{"compound": "Fe₂PtNi", "space_group": "Pmmm", "system": "ε_biax = +3% in the (001) plane", "method": "r2SCAN", "net moment [μB per atom]": 1.8}
{"compound": "nickel bromide", "space_group": "P3̄m1", "system": "initial structure: C2/m", "method": "LDA", "largest spin moment on one atom [μB]": 1.343, "measured": "NiBr2 (R-3m): ordered moment 2 μB (for Ni)"}
{"compound": "Ba2PCl", "space_group": "R-3m", "system": "+1.6% uniaxial strain along [11-20]", "method": "revPBE+D3(BJ)", "volume [Å³ per atom]": 35, "measured": "unstrained Ba2PCl (R-3m): volume 35.15 Å³/atom (diffraction)"}
{"compound": "WMoO4", "system": "sheet", "method": "LDA", "ionization potential [eV]": 6.8}
{"compound": "Sc3GaO6", "space_group": "R3", "method": "LDA", "lattice constant a [Å]": 5.200, "lattice constant c [Å]": 13.84, "density [g/cm³]": 4.620, "mean distance to the nearest neighbour [Å]": 1.993, "shortest distance from Sc to its first shell of neighbours [Å]": 2.017, "longest distance from Sc to its first shell of neighbours [Å]": 2.171}
{"compound": "SnMoS₂Se₂", "space_group": "P3m1", "method": "rev-vdW-DF2", "remark": "doubtful", "density of states within about 0.2 eV of the Fermi level [states/eV per atom]": 0.239}
{"compound": "In4PO4I", "space_group": "C2/m", "system": "+2% uniaxial strain along [100]", "method": "r2SCAN", "remark": "doubtful: the average over energy may be far from the value at the Fermi level itself, and can even change the other way", "density of states within about 0.2 eV of the Fermi level [states/eV per atom]": 0.285}
{"compound": "lithium tantalate", "space_group": "P4/mbm", "method": "r²SCAN+rVV10", "calculated smallest direct gap [eV]": 3.180, "measured": "LiTaO3 (R3c): smallest direct gap 4.9 eV (298 K)"}
{"compound": "Pb₂RuTaO₆", "space_group": "P4/mmm", "system": "under uniaxial strain of +2% in the [001] direction, other dimensions fixed", "method": "PBEsol", "mean distance to the nearest neighbour [Å]": 2.133, "shortest distance from O to its first shell of neighbours [Å]": 1.994, "longest distance from O to its first shell of neighbours [Å]": 2.064}
{"compound": "ordered Rb₀.₇₅Cs₀.₂₅Cl₀.₇₅I₀.₂₅", "space_group": "Pm3̄m", "system": "+2% strain applied along the [110] axis", "method": "LDA", "calculated band gap [eV]": 4.4}
{"compound": "C1b MnNiSb", "method": "PBEsol", "density of states within about 0.2 eV of the Fermi level [states/eV per atom]": 0.255, "mean Fermi velocity [10⁵ m/s]": 7.831, "spin polarisation near the Fermi level [%]": 94.91, "largest spin moment on one atom [μB]": 3.650, "measured": "ordered moment 3.85 μB (half-Heusler, for Mn, spin moment only, XMCD sum rules)"}
{"compound": "HgBeS₂", "space_group": "P6₃mc", "method": "LDA", "calculated smallest direct gap [eV]": 0.803}